band alignment in G0W0 (on r2SCAN's bands) gives the (10-10) surface of TlMgF3 (space group P63/mmc) (remark: from the mean of two faces 0.5 eV apart) a G0W0 ionization potential of the most stable surface of 8.64 eV and a depth of the G0W0 conduction band minimum below the vacuum level at the most stable surface of 0.97 eV.
r2SCAN+rVV10 gives InSbSe (space group P3m1) a shear modulus of 14 GPa and a Young's modulus E of 35 GPa.
r2SCAN+U predicts that LiMoO2 (space group R-3m) has a ρ of 5.51 g/cc and a signed distance to the hull of all other phases (positive above) of -33 meV per atom.
PBEsol predicts that double perovskite Ba2CaOsO6 has a V/N of 14.3 Å^3/atom. When it is measured, the volume is 14.60 Å³/atom (diffraction).
r²SCAN predicts that ordered ZrFeGe0.5Si0.5(010) (space group Pmma) has a surface energy per unit area of 1.91 J/m².
the study of adsorption in the RPA (on RPBE's orbitals and structures) predicts that the (11-20) surface of PtTl (space group P63/mmc) (sites: 2) has a random-phase approximation (RPA) energy of atop-bound H minus that at its lowest-energy alternative site of 0.69 eV.
r2SCAN+rVV10 predicts that the (001) surface of PbMgIn4Al4F30 (space group P-1) has a semilocal IP of 11.45 eV and an electron affinity χ from a semilocal functional of 7.54 eV.
r²SCAN predicts that Zr2GaN(10-11) (space group P6_3/mmc) has a surface energy per unit area of 1.70 J/m².
r²SCAN predicts that LaPdGa (space group Pnma) has a V/N of 21.7 Å^3/atom.
r²SCAN gives K2PdS (space group Cmcm) a total magnetic moment per atom of 0.00 μB per atom.
r²SCAN predicts that Zn6PtO8(100) (space group Fm-3m) has a surface energy per unit area of 0.97 J/m².
r²SCAN predicts that Cs6PtGa4S10 (space group C2/m) has a ρ of 3.82 g/cc, a signed distance to the hull of all other phases (positive above) of 21 meV per atom and a cohesive energy per atom of 3.61 eV/atom.
r2SCAN+rVV10 predicts that ZnAl2SnP4 (space group I-4) has a total magnetic moment per atom of 0.00 μB per atom.
r²SCAN gives interstitial H in Ti7Al13 (space group P4/mmm) a H binding energy (one added atom) of 0.95 eV, a ΔV_rel(H_i) of 0.2 Å³ and a Δμ_tot of the cell upon incorporation of a single H atom of 0.07 μB.
r2SCAN+rVV10 predicts that LiAlGeTe4 (space group I-4) has a shear modulus of 15 GPa and a Young's modulus E of 37 GPa.
r²SCAN predicts that Li13ScHf5N12 (space group P31m) has a computed bandgap energy of 1.81 eV.